Simulation summary

When the Ni-Ag-Zn compound Ni2AgZn (No. 123) is calculated with HSE03, the calculated band gap is 0.00 eV.
We ran LDA+U on the magnesium calcium oxide MgCaO2 (No. 166) and found that its calculated band gap is 4.21 eV.
We ran HSE06 on ordered GaAs0.75P0.25 (No. 215) and found that its calculated band gap is 1.70 eV. Measurements on GaAs0.75P0.25 (alloy, F-43m) find a band gap of 1.72 eV (film, photoluminescence).
We ran HSE06 on Ga4As2BiP (I-4) (+1.6% biaxial strain in the (110) plane, other dimensions held) and found that its calculated band gap is 0.40 eV.
When the scandium indium gallium nitride Sc3In2GaN6 (No. 156) (shear strain of +1.12% between the [1-100] and [0001] directions) is calculated with optPBE-vdW, the calculated band gap is 1.21 eV.
We ran M11-L on 1T-HfS2 (No. 164) (uniaxial strain ε = +2% along [1-100]) and found that its calculated band gap is 1.36 eV. In experiments on unstrained HfS2 (P-3m1), the band gap is 1.96 eV.
When the magnesium hafnium titanium nitride Mg3HfTi2N6 (No. 12) is calculated with LDA (VWN), the calculated band gap is 0.46 eV.
When ordered In0.75Ga0.25P0.5Sb0.5 (No. 5) (+3% (100) biaxial strain) is calculated with MN15 (remark: doubtful: the run may have ended in a false, metastable or unconverged electronic or spin state), the calculated band gap is 0.27 eV.
We ran DD-r2SCANH on the lutetium oxide Lu2O3 (No. 60) and found that its calculated band gap is 6.93 eV. Measurements on Lu2O3 (Ia-3) find a band gap of 5.5 eV (optical edge).
When ordered Cd0.8Zn0.2S0.8Se0.2 (No. 160) is calculated with LDA, the calculated band gap is 0.89 eV.
When the Sc-Pd-Au compound Sc2PdAu3 (No. 99) is calculated with HISS, the calculated band gap is 0.00 eV.
We ran r2SCAN+rVV10 on TiSi3C4 (No. 160) and found that its calculated band gap is 1.33 eV.
When CdAlBiS (R3m) (on the lattice of CdAlSbS) is calculated with B1WC, the calculated band gap is 0.32 eV.
We ran HSE06 on Rb3VO4 (I-42m) and found that its calculated band gap is 4.72 eV.
When ordered Al0.5In0.5Zr2C (No. 187) is calculated with HSE06, the calculated band gap is 0.00 eV.
When In3BP4 (No. 115) is calculated with HSE06, the calculated band gap is 1.01 eV.
When ordered Rb2Sr2As0.5P0.5Bi (No. 107) (keeping the Cs4Sr4AsPBi2 lattice) is calculated with HSE06, the calculated band gap is 1.15 eV.
When zinc-blende BP (F-43m) (+2% uniaxial strain along [110]) is calculated with PBE0, the calculated band gap is 2.44 eV. In the lab, unstrained BP (zinc blende, F-43m) shows a band gap of 2.0 eV.
We ran BLYP on the Ba-Ag compound Ba2Ag (No. 139) (remark: doubtful: it relaxed to a cell whose proportions differ from the given one's by over 8%) and found that its calculated band gap is 0.00 eV.
We ran LDA on TiMo5AlAg (Pmm2) and found that its calculated band gap is 0.00 eV.
When the gallium aluminum antimonide Ga5AlSb6 (No. 156) is calculated with optB88-vdW, the calculated band gap is 0.00 eV.
When Cu2Sb-type MnAlGe (P4/nmm) (+2% uniaxial strain along [001]) is calculated with r2SCAN-L, the calculated band gap is 0.00 eV. Experimentally, unstrained MnAlGe (P4/nmm) has a band gap of 0 eV (metallic, no gap).
When ScGa5N6 (P3m1) (on the lattice of ScAl5N6) is calculated with r2SCANh, the calculated band gap is 3.69 eV.
When ordered Ta0.5Nb0.5Bi (No. 25) (-2% (010) biaxial strain) is calculated with HSE06, the calculated band gap is 0.00 eV.